Computed values

Experimentally, Mo2C (phase not stated) has a formation enthalpy of -10.9 kcal/mol (298 K). optPBE-vdW predicts that dimolybdenum carbide (P-31m) (remark: doubtful: it includes the strain energy of another functional's geometry) has a ΔEf of -0.2 eV/atom.

Experimentally, Cu2V2O7 (C2/c) has a volume of 13.30 Å³/atom (diffraction). r²SCAN+rVV10 gives β-copper pyrovanadate (remark: not the ground state) a mean atomic volume of 13 A^3/atom.

PBEsol predicts that a (110)-oriented surface of InSn (I41/amd) (d_slab = 3.4 Å) (remark: doubtful) has a density of states N(E) averaged over approximately EF ± 0.2 eV of 0.681 states/eV per atom.

TASK predicts that a Cu atom occupying an Ir lattice site (CuIr) in Zr2IrCo3 (R-3m) (site fraction 1/4) has a density of states N(E) averaged over approximately EF ± 0.4 eV of 0.855 states/eV per atom, a spin polarization near the Fermi level of -24.09 %, a net spin magnetisation per cell of 15.63 Bohr magnetons and a max. atomic spin moment ms of 1.754 Bohr magnetons.

r²SCAN gives a (11-20)-oriented surface of LaYBiTe (R3m) (d_slab = 6.7 Å) a density of states N(E) averaged over approximately EF ± 0.2 eV of 0.460 states/eV per atom.

MACE-MPA-0+D3(BJ) (machine-learned potential) gives Rb2ReCl6 (Fm-3m) (remark: not the ground state) a ΔEf of -1.5 eV/atom.

r²SCAN gives a Ta atom occupying a Zr lattice site (TaZr) (site 1 of 2) in ZrCo3B2 (R-3m) (site fraction 1/6) a density of states N(E) averaged over approximately EF ± 0.4 eV of 0.498 states/eV per atom.

SevenNet-0 (machine-learned potential) predicts that Pd5Cu2Sb (I4/mmm) (remark: doubtful: it relaxed to a cell whose proportions differ from the given one's by over 8%) has a lowest zone-center optical phonon frequency (negative if imaginary) of 73.68 1/cm.

PET-MAD-S 1.6+D3(BJ) (machine-learned potential) gives Fr2KYBr6 (Fm-3m) a Voigt–Reuss–Hill shear modulus of 6.68 GPa, a VRH Young's modulus of 17.32 GPa, an elastic stiffness c11 of 34.66 GPa, an elastic stiffness c12 of 3.84 GPa, an elastic stiffness c44 of 3.52 GPa and a Poisson's ratio from the Hill-averaged bulk and shear moduli of 0.295.

r²SCAN gives a (110)-oriented surface of Pt3Ag2 (I4/mmm) (d_slab = 7.8 Å) an average distance from each atom to its closest neighbor of 2.752 angstrom, a slab thickness between the outermost nuclei of 6.209 angstrom and a shortest interatomic contact of 2.678 angstrom.

PET-MAD-S 1.6+D3(BJ) (machine-learned potential) predicts that Ca6S5 (C2/m) has a lowest zone-center optical phonon frequency (negative if imaginary) of 136.5 1/cm.

r²SCAN gives a neutral P monovacancy (VP) in rock-salt scandium phosphide (supercell size: 32 atoms, chemical potential limit: P-rich) a defect formation enthalpy ΔHf of 3.2 eV.

r²SCAN predicts that a neutral Ga monovacancy (VGa) in MgPd2Ga (P4/mmm) (pure-element reservoirs, 32-atom supercell) has a defect formation enthalpy ΔHf of 1.8 eV.

HSE06 gives Ca2La2Ag8Si7Ge (I4/mmm) (close pair) a density of states N(E) averaged over approximately EF ± 0.4 eV of 0.229 states/eV per atom.

PBEsol gives a Sr atom occupying a Ti lattice site (SrTi) in alpha2-trititanium aluminide (site fraction 1/18) a ΔE_sub of 3.3 eV.

r²SCAN predicts that an Ag atom occupying a Cu lattice site (AgCu) (site 1 of 2) in Au5Cu3 (P4/mmm) (x_Ag = 16.7%) has an a-axis lattice constant of 2.868 angstrom, a c-axis length of 15.25 angstrom, an average distance from the dopant site to its 12 nearest neighbors of 2.828 angstrom and a per-atom volume change ΔV/V0 of 2.472 %.

r²SCAN+D3(BJ) gives an As atom occupying a S lattice site (AsS) (site 5 of 10) in W4MoS10 (R3m) (site fraction 1/30) an a-axis lattice constant of 3.178 angstrom, a c-axis length of 91.94 angstrom, an average distance from the dopant site to its 3 nearest neighbors of 2.525 angstrom and a per-atom volume change ΔV/V0 of -0.378 %.

HSE12 gives a Ni atom occupying a Cu lattice site (NiCu) (site 1 of 2) in tricopper silicide (Pmmn) (site fraction 1/24) a density of states N(E) averaged over approximately EF ± 0.4 eV of 0.208 states/eV per atom.

HSEsol predicts that a (100)-oriented surface of RbO2F2 (C2/m) (d_slab = 6.7 Å) has a density of states N(E) averaged over approximately EF ± 0.2 eV of 0.166 states/eV per atom.

HSE06+D3 gives an isolated sheet of Mo4Se7S (R3m) (number of layers: 2) an average distance from each atom to its closest neighbor of 2.464 angstrom, a separation of the outermost nuclei along the surface normal of 9.902 angstrom and an average layer spacing d_avg of 6.554 angstrom.

HSE06 predicts that Ge substituting for Nb in NbB2 (P-3m1) (1 in 18) has a ΔE_sub of 5.6 eV.

PBEsol gives Ba3CaMg2 (P4/mmm) a K0 of 15 GPa.

r²SCAN predicts that a (010)-oriented surface of MnAlSi (Pnma) (d_slab = 4.5 Å) (remark: doubtful) has a total magnetic moment per atom of 0.9 μB per atom.

HSE06 predicts that a (001)-oriented surface of Ta2WO6 (P42/mnm) (d_slab = 16.9 Å) has a calculated band-gap energy of 0.0 eV.

HSE06 gives a (001)-oriented surface of CoCr2Te4 (C2/m) (d_slab = 11.6 Å) a calculated band-gap energy of 0.0 eV.

GAM predicts that Ca2ZrSnPN3 (Pm) has a ΔEf of -0.3 eV/atom.

v2-sregTM predicts that a neutral La vacancy (next to 9 Te) in La4BiTe7 (P-4m2) (24-atom cell) has a density of states N(E) averaged over approximately EF ± 0.4 eV of 0.392 states/eV per atom.

In experiments on bulk CuGaTe2 (chalcopyrite, I-42d), the band gap is 1.24 eV (direct). r²SCAN gives the (110) surface of chalcopyrite CuGaTe2 (I-42d) (4.2 Å film) a calculated band-gap energy of 1.4 eV.

PBEsol gives Mg3BeCd2Se6 (P1) a CBM effective mass of 0.16 m_0.

r²SCAN-L predicts that a Ge atom occupying a Si lattice site (GeSi) (site 4 of 4) in PtSi4P4 (P1) (site fraction 1/16) (remark: doubtful: it includes the strain energy of another functional's geometry) has a ΔE_sub of 0.3 eV.

r²SCAN gives Ag substituting for In in Rh2PtIn (I4/mmm) (1 in 8) an a-axis lattice constant of 4.013 angstrom, a c-axis length of 7.648 angstrom, an average distance from the dopant site to its 12 nearest neighbors of 2.788 angstrom and a per-atom volume change ΔV/V0 of -0.494 %.

r²SCAN predicts that a neutral Cu vacancy in SrCuInSe3 (P21/m) (24-atom cell) (remark: doubtful) has a net spin magnetisation per cell of 0.333 Bohr magnetons and a max. atomic spin moment ms of 0.052 Bohr magnetons.